Sr3CaS4 (P4/mmm) was studied in HSE06, where its theoretical smallest direct gap equals 3.373 eV.
rhombohedral potassium lithium niobium sulfide (KLiNb₂S₆) (R3, rhombohedral) ((101̄0) plane strained biaxially by +3%, remaining dimensions unchanged) was studied in HSE06, where its theoretical smallest direct gap equals 2.134 eV.
rhombohedral scandium gallium tungsten oxide (Sc₃Ga₃WO₁₂) (R3, rhombohedral) (cell parameters taken from Sc₃In₃WO₁₂) was studied in GW (G0W0 from r2SCAN), where its theoretical smallest direct gap equals 4.951 eV.
ferroelectric lithium tantalate (R3c, rhombohedral) was studied in r2SCAN0, where its theoretical smallest direct gap equals 6.432 eV. Experiment gives it a smallest direct gap of 4.9 eV (298 K).
tetragonal magnesium zinc oxide (MgZnO₂) (I4̄2d, tetragonal) ((001) plane strained biaxially by +1.5%, remaining dimensions unchanged) was studied in DD-RSH-CAM, where its theoretical smallest direct gap equals 5.161 eV. Measurements on MgZnO2 (alloy, P63mc) find a band gap of 4.5 eV (film).
Within HSE06, rhombohedral Cd₅Mg₂Se₂Te₅ (R3m, rhombohedral) is found to have a theoretical smallest direct gap of 1.392 eV.
tetragonal Cu₂O₅Se₂Sr₃Y₂ (I4/mmm, tetragonal) (cell parameters taken from Sr₃Sc₂Cu₂O₅Se₂) was studied in r2SCAN, where its theoretical smallest direct gap equals 1.769 eV.
orthorhombic AsB₄BiSb₂ (Amm2, orthorhombic) ((001) biaxial strain, ε = -1.6%) was studied in B3PW91, where its theoretical smallest direct gap equals 1.692 eV and its median energy of the optical transitions equals 6.050 eV.